Compound & Space group & Case & Functional & Remark & Result & measured \\
\hline
monoclinic HfO2 & - & - & DFT (PBEsol) & - & unit-cell parameter a 5.078 Å; b-axis lattice constant 5.157 Å; unit cell dimension c 5.246 Å; density ρ 10.32 g cm⁻³; average nearest-neighbour interatomic distance 2.065 Å; conventional-cell β 99.65 degrees & a = 5.117, b = 5.175, c = 5.291 Å (on the paper's own axes), density = 10.108 g/cm³ (monoclinic, baddeleyite type, 298 K, X-ray density) \\
quartz-type BeF2 & P3_121, no. 152 & - & DFT (PBEsol) & - & CBM effective mass 0.67 m_0 & - \\
cubic SrZrO3 & - & - & HSE06 hybrid DFT & - & calculated energy gap 4.91 eV & - \\
BaCaFeH6 & F-43m, no. 216 & - & GW (G0W0@PBE) & - & calculated minimum direct band gap 2.304 eV & - \\
Sb2S3 & - & nanosheet, biaxial in-plane strain ε = +1% & DFT (PBEsol) & without LO-TO splitting & highest Γ-point phonon frequency 283 cm-1 & - \\
CdHgS2 & R3m & +0.5% uniaxial strain along [11-20] & WC & - & volume per atom 24.8 Å³ per atom & - \\
CsKMnF4 & I4mm & - & DFT (PBEsol) & - & volume per atom 18.1 Å³ per atom & - \\
WMo2 & P-3m1, no. 164 & -1.5% strain applied along the [0001] axis & DFT (PBEsol) & - & lowest zone-center optical phonon frequency (negative if imaginary) 173.7 cm-1 & - \\
GeSe & - & nanosheet, uniaxial strain εxx = +1.5%, x ∥ shortest lattice vector & HSE06@PBE & - & calculated energy gap 1.27 eV & - \\
Pt3PdSi4 & Pmc21 & -1.5% uniaxial strain along [100] & DFT (PBE) & - & DOS within ~0.4 eV of EF 0.254 states/eV per atom & - \\
Ruddlesden-Popper K3Mn2F7 & - & - & PBE+U & - & unit-cell parameter a 4.255 Å; unit cell dimension c 21.87 Å & a = 4.187, c = 21.586 Å (Sr3Ti2O7 type) \\
Zn2InGaO5 & P63/mmc & +1.5% biaxial strain in the (0001) plane & DFT (PBE) & - & CBM effective mass 0.18 m_0 & unstrained Zn2InGaO5 (P63/mmc): electron mass = 0.2 m_e (Seebeck coefficient against carrier density) \\